[PBEsol] Zr6CN5 (P2/m), neutral Zr vacancy (site 2 of 4), 24-atom cell: density of states within about 0.4 eV of the Fermi energy = 0.243 states/eV per atom
[LDA (VWN)] PdPtGe2 (Pmc21): density of states within about 0.4 eV of the Fermi energy = 0.286 states/eV per atom
[PBEsol] (100)-oriented ordered Cs0.5K0.5HF2 surface (I422), d_slab = 11.9 Å (remark: doubtful: the cells may differ in a second way, such as a distortion that only some of them made, so their differences needn't come from the stated change): theoretical band gap E_g = 6.39 eV
[SevenNet-l3i5 (machine-learned potential)] Hf3N7Zr4 (P-1), O-on-N substitution (ON) (next to 6 Zr), 1/14 substitution: substitutional energy = -1.41 eV
[PBE] thortveitite-type In2O7Si2: ΔH_f = -2.25 eV/atom
[PBEsol] (100)-oriented ordered MgSn0.5Si0.5N2 surface (I-4), d_slab = 4.7 Å: E_vac − E_CBM = 3.73 eV
[r²SCAN] (110)-oriented AsLiSe2 surface (C2/m), d_slab = 16.2 Å: ionization potential (IP) = 5.13 eV
[HSE06@PBE] As2Se3 (C2/m), sheet, 2 layers: theoretical band gap E_g = 1.23 eV [measured: As2Se3 (P21/c): band gap 1.99 eV (an indirect gap, at 10 K, by electroabsorption, on a single crystal)]
[vdW-DF-cx] CoCuAl2 (P4/mmm), Ru substituting for Co, 12.5% Ru: density of states within about 0.4 eV of the Fermi energy = 0.449 states/eV per atom, electron spin polarization in an energy window around E_F = -0.03 %, net spin magnetisation per cell = 0.167 μB, maximum site-projected spin moment = 0.029 μB
[LDA] beta-N4Si3, neutral Si self-interstitial (Si_i), 28-site supercell, μ_Si at the Si-rich limit (remark: doubtful: it includes the strain energy of another functional's geometry): defect formation enthalpy ΔH_f = 5.82 eV
[optB88-vdW] Se4SnZr (P2/m), free-standing 2D crystal, layer count 2: WF = 6.08 eV
[HSE06@PBE] ordered Ge1.5SnSi0.5N4 (Pm): theoretical max. energy gap near E_F = 2.825 eV, theoretical occupied-unoccupied gap = 2.825 eV
[LAK] Cs2O6Rb2SeW (P3) (remark: doubtful: it includes the strain energy of another functional's geometry): alloy formation enthalpy from the P3 parent compounds Cs4WSeO6 and Rb4WSeO6 = 5.360 meV/atom
[PBE] AgS2Sc (R3m): unit-cell edge length a = 3.766 Å, lattice parameter c = 20.63 Å
[PBE] NbP (I41md), (110) surface, 8.2 Å film: WF = 4.06 eV
[r²SCAN] (10-10)-oriented MgTlY surface (P-62m), d_slab = 13.1 Å: WF = 3.50 eV